Computed values

Task: estimate the rev-vdW-DF2 result for Mo2SeTe3 (space group P3m1, trigonal) ((0001) biaxial strain, ε = -0.5%).
Answer: average volume per atom 24.1 Å^3/atom

Q: What does Stillinger-Weber (force field) give for hexagonal CdTe?
A: The average volume per atom is 34.0 Å^3/atom.
Measurements on CdTe (F-43m) find a volume of 34.01 Å³/atom (diffraction).

Q: What does PBE+U give for LaSm3Fe4O12 (space group Pm)?
A: The average volume per atom is 12.1 Å^3/atom.

Q: What does MACE-MPA-0 (machine-learned potential) give for MoTaC2 (space group P-3m1)?
A: The average volume per atom is 11.1 Å^3/atom.

Task: estimate the DFT-PBEsol result for gamma-MoC (space group P-6m2).
Answer: average volume per atom 10.1 Å^3/atom

Task: estimate the PET-MAD-S 1.6 (machine-learned potential) result for Zr10AlGaPb6 (space group P-31m, trigonal).
Answer: average volume per atom 22.3 Å^3/atom

Task: estimate the rSCAN result for CsCl-type CoAl (at 6 gigapascals).
Answer: average volume per atom 10.9 Å^3/atom

Q: What does DFT-PBEsol give for rutile WO2 (space group P42/mnm)?
A: The average volume per atom is 11.0 Å^3/atom.
When WO2 (P21/c) is measured, the volume is 11.09 Å³/atom (diffraction).

Task: estimate the EAM (force field) result for B2 AuMg (space group Pm-3m) (+2.4% uniaxial strain along [001]).
Answer: average volume per atom 19.0 Å^3/atom
In the lab, unstrained AuMg (Pm-3m) shows a volume of 17.48 Å³/atom (diffraction).

Task: estimate the vdW-DF-C09 result for Ba2BiTaO6 (space group P2_1/c, monoclinic).
Answer: average volume per atom 15.7 Å^3/atom

Task: estimate the DFT-PBE result for Fe2RhCo (space group Cmcm).
Answer: average volume per atom 12.6 Å^3/atom

Q: What does DFT (r2SCAN) give for LaYO3 (space group P-3m1, trigonal)?
A: The average volume per atom is 15.0 Å^3/atom.

Task: estimate the PET-OMat-S (machine-learned potential) result for PtNi3Si4 (space group R3, rhombohedral) ((0001) biaxial strain, ε = -4.5%).
Answer: average volume per atom 12.0 Å^3/atom

Q: What does PBE+D3 give for InGaAlN3 (space group Cm)?
A: The average volume per atom is 12.6 Å^3/atom.

Q: What does PET-OMAD-S (machine-learned potential) give for PbTiO3 (space group R3m, rhombohedral)?
A: The average volume per atom is 12.3 Å^3/atom.
Experiment gives PbTiO3 (P4mm) a volume of 12.68 Å³/atom (298 K, diffraction).

Q: What does MACE-MPA-0 (machine-learned potential) give for CoPd (space group Cmmm, orthorhombic) (-1% strain applied along the [001] axis)?
A: The average volume per atom is 13.4 Å^3/atom.

Task: estimate the DFT-PBE result for MgO (space group Fm-3m, cubic).
Answer: average volume per atom 9.6 Å^3/atom
Experiment gives MgO (Fm-3m) a volume of 9.35 Å³/atom (300 K, diffraction).

Q: What does PET-OMat-S (machine-learned potential) give for Li3Bi (space group P6_3/mmc, hexagonal) (+0.8% strain applied along the [11-20] axis)?
A: The average volume per atom is 21.4 Å^3/atom.

Task: estimate the PET-OMat-S (machine-learned potential) result for Pb2CoZnS4 (space group P4/mmm) (at 1 GPa).
Answer: average volume per atom 25.0 Å^3/atom

Task: estimate the DFT (LDA) result for vacancy-ordered double perovskite Cs2PtCl6 (space group Fm-3m).
Answer: average volume per atom 26.4 Å^3/atom
Experimentally, it has a volume of 29.41 Å³/atom (diffraction).

Task: estimate the DFT (LDA) result for Cd5HgSe3Te3 (space group Cm, monoclinic) (-0.5% strain applied along the [100] axis).
Answer: average volume per atom 30.5 Å^3/atom

Task: estimate the DFT (r2SCAN) result for HfTaMoC3 (space group P-3m1, trigonal) (at 5 gigapascals).
Answer: average volume per atom 11.1 Å^3/atom

Task: estimate the GFN1-xTB (tight binding) result for TaW3S7Se (space group P3m1, trigonal).
Answer: average volume per atom 17.2 Å^3/atom

Task: estimate the DFT-PBEsol result for Sr2CaHf3O9 (space group P4/mmm, tetragonal).
Answer: average volume per atom 13.7 Å^3/atom

Q: What does SevenNet-0 (machine-learned potential) give for TaNb2Ru3 (space group P4/mmm, tetragonal) ((100) biaxial strain, ε = -2.4%)?
A: The average volume per atom is 16.2 Å^3/atom.

Task: estimate the DFT (LDA) result for AlBN2 (space group R3m) (-0.5% uniaxial strain along [0001]).
Answer: average volume per atom 7.9 Å^3/atom

Task: estimate the DFT-PBE result for Zn2SSe (space group R-3m, rhombohedral).
Answer: average volume per atom 18.1 Å^3/atom

Q: What does PBE+D3(BJ) give for WTaS3Se (space group P3m1, trigonal)?
A: The average volume per atom is 18.7 Å^3/atom.

Q: What does PET-OMat-S (machine-learned potential) give for IrNiSi4 (space group P4/mmm, tetragonal)?
A: The average volume per atom is 14.4 Å^3/atom.

Task: estimate the DFT-PBEsol result for Ti2W3CN4 (space group P3m1, trigonal).
Answer: average volume per atom 9.9 Å^3/atom

Q: What does DFT (r2SCAN) give for Al2GaP3 (space group Imm2)?
A: The average volume per atom is 20.4 Å^3/atom.

Task: estimate the DFT-PBEsol result for YGaAl2N4 (space group Pm, monoclinic).
Answer: average volume per atom 12.4 Å^3/atom